| formula | space group | theory | atomic volume [A^3/atom] | experiment |
|---|---|---|---|---|
| AgGeCl3 | #148 | DFT (PBE) | 27.4 | - |
| Si5N7 | #147 | r2SCAN meta-GGA | 10.2 | - |
| TeOF2 | #4 | r2SCAN meta-GGA | 15.3 | volume 15.07 Å³/atom (diffraction) |
| half-Heusler LiGaSn | - | r2SCAN meta-GGA | 21.1 | - |
| PbMgSe2 | #31 | DFT-LDA | 23.9 | - |
| BaCdSbH | #129 | r²SCAN+rVV10 | 25.0 | - |
| Cd5(BO3)3Cl | #8 | r2SCAN meta-GGA | 12.6 | volume 12.50 Å³/atom (296 K, diffraction) |
| Cu2WSe4 | #28 | r²SCAN+D4 | 24.3 | - |
| Y8Ru4N3 | #123 | r²SCAN+rVV10 | 18.2 | - |
| Ga6Ge2SiS3 | #156 | r2SCAN meta-GGA | 22.3 | - |
| Mo3Si2 | #127 | r2SCAN meta-GGA | 14.2 | - |
| SnGe2Te3 | #156 | r²SCAN+rVV10 | 28.7 | - |
| LiMnSb | P4/nmm | r2SCAN meta-GGA | 21.0 | - |
| Rb2HgCl4 | #123 | r²SCAN+rVV10 | 33.2 | - |
| AgS | P-6m2 | r2SCAN meta-GGA | 22.2 | - |
| Dy3Hg3Sn2 | #63 | r2SCAN meta-GGA | 24.9 | - |
| RbNa2Nb3O9 | #158 | r²SCAN+rVV10 | 12.6 | - |
| FeIn3O6 | #206 | r²SCAN+U | 12.4 | - |
| CoRh2Zn | #119 | r2SCAN meta-GGA | 13.2 | - |
| Bi4Au2O9 | #114 | r²SCAN+rVV10 | 15.0 | Bi4Au2O9 (Pbca): volume 15.05 Å³/atom (diffraction) |
| IrPdP6 | #12 | r2SCAN meta-GGA | 16.6 | - |
| NaTl2BiF6 | Fm-3m | HSE06 hybrid DFT | 18.7 | - |
| CuScSe2 | P3m1 | HSE06+D3 | 20.1 | - |
| SrIn2P2 | #166 | r2SCAN meta-GGA | 26.4 | SrIn2P2 (P63/mmc): volume 25.86 Å³/atom (90 K, diffraction) |